AlZn3 (space group #12), (010) in-plane biaxial strain of +2%, no out-of-plane cell relaxation; HISS; theoretical electronic band gap: 0.00 eV
CoSrS2O8 (space group #12); HSE06; magnetization M: 0.25 μB per atom
Mo5Lu (space group #123), +1% axial strain in the [100] direction; WC; density of electronic states g(E) within roughly 0.2 eV on either side of the Fermi level: 0.769 states/eV per atom
PbSn2SSeTe (space group #107); Hartree-Fock (remark: doubtful: it includes the strain energy of another functional's geometry); ΔE_mix vs. I4mm Pb3SSeTe and I4mm Sn3SSeTe: 8.920 meV/atom
Sn2Rh (space group #225), (001)-plane biaxial strain: +2%; r2SCAN+rVV10; average volume per atom: 21.5 Å³/atom [measured: unstrained Sn2Rh (I4/mcm): volume 19.37 Å³/atom (diffraction)]
AuAgCs2Te2 (space group #187), +1% axial strain in the [0001] direction; GGA-PBEsol; lowest zone-centre optic mode frequency (negative when imaginary): 30.13 cm⁻¹
Ti4NO (space group P2/m), on the lattice of Ti4CO; r²SCAN; density of electronic states g(E) within roughly 0.2 eV on either side of the Fermi level: 0.549 states/eV per atom
GaIn3Sb2As6 (space group #156); r²SCAN (remark: without LO-TO splitting); top zone-centre optical mode: 230 cm⁻¹
Pt2ZrS2Te4 (space group #156), (0001)-plane biaxial strain: +2.25%; BEEF-vdW; theoretical electronic band gap: 0.00 eV
Zn2CuSc (space group #225); HSE06; theoretical electronic band gap: 0.00 eV
NbLaBa2O6 (space group #12), +2% axial strain in the [100] direction; r²SCAN; E_strain: 3.074 meV/atom; applied uniaxial stress (σ > 0 for tension): 2.985 GPa
rhombohedral FeBiO3 (space group #161), -0.5% axial strain in the [0001] direction; DD-PBE0; theoretical electronic band gap: 2.04 eV